First-principles data

According to HSE06 hybrid DFT, trigonal Rh4Al2O9 (space group P321, No. 150) has a volume per atom of 9.8 Å3/atom. At the r2SCAN meta-GGA level, monoclinic Pb3Ca2O8 (space group C2/m, No. 12) shows a volume per atom of 16.2 Å3/atom. At the r2SCAN meta-GGA level, orthorhombic CoVGe (space group Pnma, No. 62) shows a volume per atom of 13.0 Å3/atom. According to HSE06 hybrid DFT, monoclinic CdAg2SiSeS3 (space group Cm, No. 8) has a volume per atom of 23.3 Å3/atom. At the r2SCAN+rVV10 level, orthorhombic CuZr2Hf3ScTe2 (space group Amm2, No. 38) shows a volume per atom of 20.9 Å3/atom. At the r2SCAN meta-GGA level, hexagonal SnCo9Ge8 (space group P-6m2, No. 187) shows a volume per atom of 13.8 Å3/atom. According to r2SCAN meta-GGA, rhombohedral SnZrBa3O6 (space group R-3, No. 148) has a volume per atom of 18.0 Å3/atom. According to r2SCAN+D4, rhombohedral SiTe2 (space group R-3m, No. 166) has a volume per atom of 28.5 Å3/atom. According to optB86b-vdW, orthorhombic HfGeSi (space group Cmcm, No. 63) has a volume per atom of 17.0 Å3/atom. According to r2SCAN meta-GGA, rhombohedral VZrCr2O6 (space group R3, No. 146) has a volume per atom of 10.7 Å3/atom. According to HSE06 hybrid DFT, CsCd2InTe4 (space group P3121) has a volume per atom of 39.0 Å3/atom. According to r2SCAN meta-GGA, hexagonal NiLaAsO6 (space group P-6c2, No. 188) has a volume per atom of 12.0 Å3/atom. At the r2SCAN+U level, Zn4NiO5 (space group P1) shows a volume per atom of 11.8 Å3/atom. At the r2SCAN meta-GGA level, monoclinic Nb2BaRa2O8 (space group C2/c, No. 15) shows a volume per atom of 18.2 Å3/atom. At the r2SCAN+U level, triclinic V3TiO8 (space group P1, No. 1) shows a volume per atom of 11.6 Å3/atom. At the r2SCAN meta-GGA level, orthorhombic Al2YGdO6 (space group Pmn2_1, No. 31) shows a volume per atom of 10.3 Å3/atom. At the r2SCAN meta-GGA level, tetragonal W2VCsN6 (space group I4_1/a, No. 88) shows a volume per atom of 20.1 Å3/atom. According to r2SCAN+U, monoclinic Ti2GdLaO7 (space group P2_1, No. 4) has a volume per atom of 12.4 Å3/atom. According to r2SCAN meta-GGA, chalcopyrite ZnSiP2 (space group I-42d) has a volume per atom of 18.9 Å3/atom. According to r2SCAN meta-GGA, cubic Au3Mg (space group Pm-3m, No. 221) has a volume per atom of 17.3 Å3/atom. Measurements on Au3Mg (Cmcm) find a volume of 16.92 Å³/atom (diffraction). At the r2SCAN+U level, monoclinic Mn5Co3O16 (space group Cm, No. 8) shows a volume per atom of 9.8 Å3/atom. According to r2SCAN meta-GGA, TiTaNb2C2N2 (space group R-3m) has a volume per atom of 10.9 Å3/atom. At the r2SCAN meta-GGA level, monoclinic Ir8V2Nb3Ta3Ge8 (space group Pm, No. 6) shows a volume per atom of 15.4 Å3/atom. At the r2SCAN+rVV10 level, WMoSe2S2 (space group Pm) shows a volume per atom of 19.3 Å3/atom.